Simulation summary

With DFT (r2SCAN), we obtain for AgGaSeTe (I212121) an energy of formation of -0.43 eV per atom. Calculations on B19 VPt (Pmma) with r2SCAN+SOC yield a density of states within about 0.2 eV of the Fermi level of 0.941 states/eV per atom and a mean Fermi velocity of 3.231 10⁵ m/s. With MACE-MPA-0+D3(BJ) (machine-learned potential), we obtain for Cd2Hg2SeS3 (C2) a volume of 26.5 Å³ per atom. Calculations on LiGaSeS (#24) with DFT (PBEsol) yield a volume of 21.3 Å³ per atom. Calculations on Cu3Si (#194) with r2SCAN-L yield an energy of formation of 0.00 eV per atom. When Cu3Si (phase not stated) is measured, the formation enthalpy is -13.6 kJ/mol. Calculations on ordered Mg0.25Hg0.75Te (#160) with PET-OMAD-S (machine-learned potential) yield an energy of formation of -0.30 eV per atom. With WC, we obtain for AgErS2 (#166) a density of states within about 0.2 eV of the Fermi level of 3.954 states/eV per atom, a mean Fermi velocity of 0.327 10⁵ m/s, a spin polarisation near the Fermi level of -95.17 % and a largest spin moment on one atom of 2.619 μB. With AM05, we obtain for ordered Hf0.5Zr1.5Pt (#99) a volume of 19.2 Å³ per atom. With LC-ωPBE, we obtain for FeF4 (#65) (+0.75% uniaxial strain along [100]) (remark: not the ground state) a calculated band gap of 8.23 eV. With DFT (PBEsol), we obtain for AuAsO4 (#15) (remark: doubtful: it relaxed to a cell whose proportions differ from the given one's by over 8%) a static permittivity of 6.2. Calculations on MgS (#160) with PET-MAD-S 1.6 (machine-learned potential) yield a volume of 22.7 Å³ per atom. Experiment gives MgS (Fm-3m) a volume of 17.61 Å³/atom (diffraction). With DFT-LDA, we obtain for BeZnPbSiAs4 (#82) (on the lattice of BeZnGeSiAs4) a density of states within about 0.2 eV of the Fermi level of 0.031 states/eV per atom. With DFT-LDA, we obtain for TiMnIrNi (Pmmm) (remark: not the ground state) a density of states within about 0.2 eV of the Fermi level of 1.000 states/eV per atom, a mean Fermi velocity of 2.722 10⁵ m/s, a spin polarisation near the Fermi level of -17.89 % and a largest spin moment on one atom of 2.892 μB. With hybrid DFT (HSE06), we obtain for ordered InP0.25As0.75 (#115) a calculated smallest direct gap of 0.625 eV. With DFT (r2SCAN), we obtain for C49 ZrSi2 (+1.5% uniaxial strain along [100]) a lowest optical phonon at the zone centre (negative if imaginary) of 150.8 cm⁻¹. Calculations on In3AlSb2As2 (R3m) (+1.2% biaxial strain in the (0001) plane) with DFT (r2SCAN) (remark: without LO-TO splitting) yield a top optical phonon of 345 cm⁻¹. With HSE06+D3(BJ), we obtain for VOBr (Pmmn) a calculated band gap of 2.41 eV. Calculations on NaScCdCl6 (#143) with DFT (r2SCAN) yield a mean electron mass of 2.12 electron masses. With HSE12+SOC, we obtain for VIr3 (Pm-3m) (at 9 GPa) a lowest optical phonon at the zone centre (negative if imaginary) of 132.2 cm⁻¹. With DFT (PBEsol), we obtain for Li2ZnAsS4 (#121) (remark: doubtful: the cell is unstable against strain in DFT) an elastic constant C11 of 59.67 GPa, an elastic constant C12 of 43.35 GPa, an elastic constant C13 of 34.29 GPa, an elastic constant C33 of 55.65 GPa and an elastic constant C44 of 14.26 GPa. With r2SCAN+SOC, we obtain for Mg2LaPd2 (#69) a volume of 21.5 Å³ per atom. Calculations on ordered AlP0.5As0.5 (#26) (+0.5% uniaxial strain along [100]) with PET-OMat-S (machine-learned potential) yield an energy relative to the unstrained cell of 0.196 meV/atom and a uniaxial stress, positive in tension of 0.564 GPa. Calculations on Li3SbS4 (P-43m) (+1% biaxial strain in the (001) plane) with SCAN+rVV10 yield an energy relative to the unstrained cell of 0.467 meV/atom and a mean in-plane stress, positive in tension of 0.269 GPa. Calculations on PbO2 (#58) (at 4.5 GPa) with r2SCAN0 (remark: doubtful) yield a volume of 13.2 Å³ per atom. In the lab, PbO2 (P42/mnm) at ambient pressure shows a volume of 13.88 Å³/atom (diffraction).